DFT results

Task: estimate the PET-OMat-S (machine-learned potential) result for Cr2Ga in I4/mmm.
Answer: modulus of rigidity (Hill average) 86.38 GPa, VRH Young's modulus 212.6 GPa, elastic constant C11 230.5 GPa, elastic constant C12 88.49 GPa, elastic constant C13 87.33 GPa and elastic constant C33 198.1 GPa

Task: estimate the DFT-PBEsol result for AgCuCdSnS₄ in I-4, #82.
Answer: modulus of rigidity (Hill average) 20.22 GPa, VRH Young's modulus 55.23 GPa, elastic constant C11 85.45 GPa, elastic constant C12 62.92 GPa, elastic constant C13 59.66 GPa and elastic constant C33 81.53 GPa

Task: estimate the DFT (r2SCAN) result for orthorhombic CaCl₂ in Pnnm, #58.
Answer: modulus of rigidity (Hill average) 13.61 GPa, VRH Young's modulus 34.53 GPa, νH 0.269, longitudinal sound velocity vl (polycrystalline) 4.434 km/s and polycrystalline transverse sound velocity 2.494 km/s

Task: estimate the DFT (r2SCAN) result for BaMg₂As₂ in C2/m, #12.
Answer: modulus of rigidity (Hill average) 36.88 GPa, VRH Young's modulus 88.75 GPa, νH 0.203, longitudinal sound velocity vl (polycrystalline) 4.893 km/s, polycrystalline transverse sound velocity 2.986 km/s and Debye temperature from elastic constants 327.4 K

Task: estimate the PET-OMat-S (machine-learned potential) result for BaFe₂SbAs in I4mm, #107.
Answer: modulus of rigidity (Hill average) 23.58 GPa, VRH Young's modulus 61.54 GPa, elastic constant C11 87.62 GPa, elastic constant C12 23.71 GPa, elastic constant C13 47.08 GPa and elastic constant C33 62.52 GPa

Q: What does SevenNet-0 (machine-learned potential) give for Zr4Ti2O3 in C2/m?
A: The modulus of rigidity (Hill average) is 53.75 GPa, the VRH Young's modulus is 148.8 GPa, the maximum phonon frequency at Γ (simulation cell) is 431.3 cm⁻¹, the energy relative to the composition-weighted average of Ti₂O and Zr₂O in their P-3m1 forms is -49.77 meV atom⁻¹, the νH is 0.384 and the longitudinal sound velocity vl (polycrystalline) is 6.588 km/s.

Task: estimate the MACE-MPA-0 (machine-learned potential) result for Rb₂CaCd₂Te₄ in C2/m, #12.
Answer: modulus of rigidity (Hill average) 9.70 GPa, VRH Young's modulus 24.31 GPa, νH 0.254, longitudinal sound velocity vl (polycrystalline) 2.531 km/s, polycrystalline transverse sound velocity 1.454 km/s and Debye temperature from elastic constants 142.9 K

Q: What does MACE-MPA-0 (machine-learned potential) give for YAlO₃ in P2₁/m, #11?
A: The modulus of rigidity (Hill average) is 57.06 GPa, the VRH Young's modulus is 149.8 GPa, the νH is 0.313, the longitudinal sound velocity vl (polycrystalline) is 7.272 km/s, the polycrystalline transverse sound velocity is 3.797 km/s and the Debye temperature from elastic constants is 527.9 K.
Experiment gives YAlO3 (Pnma) a longitudinal speed of sound of 8.127 km/s (isotropic value from measured K). Experiment gives YAlO3 (perovskite structure, Pnma) a transverse speed of sound of 4.57 km/s (polycrystal).

Task: estimate the DFT (LDA) result for LaAlSeS in Pm, #6.
Answer: modulus of rigidity (Hill average) 42.44 GPa, VRH Young's modulus 106.7 GPa, νH 0.257, longitudinal sound velocity vl (polycrystalline) 5.017 km/s and polycrystalline transverse sound velocity 2.870 km/s

Q: What does MACE-MPA-0 (machine-learned potential) give for Ag2PbSiTe4 in I-42m?
A: The modulus of rigidity (Hill average) is 6.89 GPa, the VRH Young's modulus is 19.20 GPa, the elastic constant C11 is 53.78 GPa, the elastic constant C12 is 34.15 GPa, the elastic constant C13 is 25.73 GPa and the elastic constant C33 is 26.25 GPa.

Q: What does PET-OMat-S (machine-learned potential) give for Mg₂Zn₂STe₃ in Pm, #6?
A: The modulus of rigidity (Hill average) is 16.40 GPa, the VRH Young's modulus is 43.25 GPa, the νH is 0.319, the longitudinal sound velocity vl (polycrystalline) is 3.827 km/s, the polycrystalline transverse sound velocity is 1.974 km/s and the Debye temperature from elastic constants is 213.4 K.

Task: estimate the DFT (r2SCAN) result for ZrSiS in P4/nmm, #129.
Answer: modulus of rigidity (Hill average) 87.68 GPa, VRH Young's modulus 214.9 GPa, elastic constant C11 262.6 GPa, elastic constant C12 78.98 GPa, elastic constant C13 81.73 GPa and elastic constant C33 181.5 GPa